Simulation summary

| compound | symmetry | system | theory | result | experiment |
|---|---|---|---|---|---|
| ZrB6 | Pm-3m | no spin | r²SCAN | heat of formation -0.06 eV atom⁻¹ | - |
| HgMgCs2F6 | Fm-3m, cubic | - | DD-RSH-CAM with spin-orbit coupling | calculated minimum direct energy gap less the fundamental gap with the dielectric-dependent range-separated hybrid DD-RSH-CAM 0.00 eV | - |
| CaGeO3 perovskite | Pnma | - | HSE | cell volume per atom 10.3 Å3/atom | volume = 10.32 Å³/atom (diffraction) |
| Ni5Zr3Te6 | P1 | - | r2SCAN+rVV10 | heat of formation -0.69 eV atom⁻¹ | - |
| EuTlS2 | R-3m, rhombohedral | - | r²SCAN | magnetic moment per atom 0.00 μB per atom | - |
| MoCaBa2O6 | Fm-3m, cubic | - | r2SCANh | calculated direct gap Eg^dir 3.37 eV; D_calc 5.74 g/cm^3; energy above the convex hull of competing phases -46 meV per atom | - |
| MnAlSb2O6 | P1 | - | HSE | calculated direct gap Eg^dir 2.77 eV | - |
| Al3O3N | R-3m, rhombohedral | - | HSE | magnetic moment per atom 0.00 μB per atom | - |
| Lu3ZrRh4 | Im-3m | - | GGA-PBE | heat of formation -0.88 eV atom⁻¹ | - |
| MgTeO3 | P1 | - | r2SCAN+rVV10 | heat of formation -1.88 eV atom⁻¹ | - |
| PtBa2I2 | Pnma, orthorhombic | - | r2SCAN+rVV10 | D_calc 6.34 g/cm^3; energy above the convex hull of competing phases 71 meV per atom; cohesive energy per atom 4.23 eV atom⁻¹ | - |
| ThI2Br2 | P4bm | - | r2SCAN+rVV10 | calculated electronic band gap 2.10 eV | - |
| TaRh | P4/mmm | - | GGA-PBE | calculated electronic band gap 0.00 eV | TaRh (phase not stated): band gap = 0 eV (a metal, no gap) |
| Fr4SnBi2Te | Cm | - | HSE | calculated direct gap Eg^dir 0.88 eV | - |
| AuLaKSb | F-43m, cubic | - | r2SCAN+rVV10 | magnetic moment per atom 0.00 μB per atom | - |
| Au2Cs4O | I4/mmm, tetragonal | - | r2SCAN+rVV10 | heat of formation -0.64 eV atom⁻¹ | - |
| Al4MgC4 | R-3m, rhombohedral | - | HSE | calculated electronic band gap 2.05 eV | - |
| lithium iron(III) oxide | Pna21, orthorhombic | - | GGA-PBE | heat of formation -1.67 eV atom⁻¹ | LiFeO2 (alloy, Fm-3m): formation enthalpy = -750.7 kJ/mol (solution calorimetry) |
| thortveitite-type nickel pyroarsenate | - | - | r2SCAN+U | heat of formation -1.38 eV atom⁻¹ | - |
| bromine monochloride | Cmcm, orthorhombic | - | r2SCAN+rVV10 | cell volume per atom 28.1 Å3/atom | - |
| CdHgSrF6 | P-6, hexagonal | - | r²SCAN | heat of formation -2.76 eV atom⁻¹ | - |
| MnLi2S2 | Ibam, orthorhombic | - | GGA-PBE | cell volume per atom 16.7 Å3/atom | - |
| Cu3Au-type Pt3Mg | - | - | r²SCAN | magnetic moment per atom 0.00 μB per atom | - |
| RhMnO3 | R3, rhombohedral | - | HSE | calculated electronic band gap 1.56 eV | - |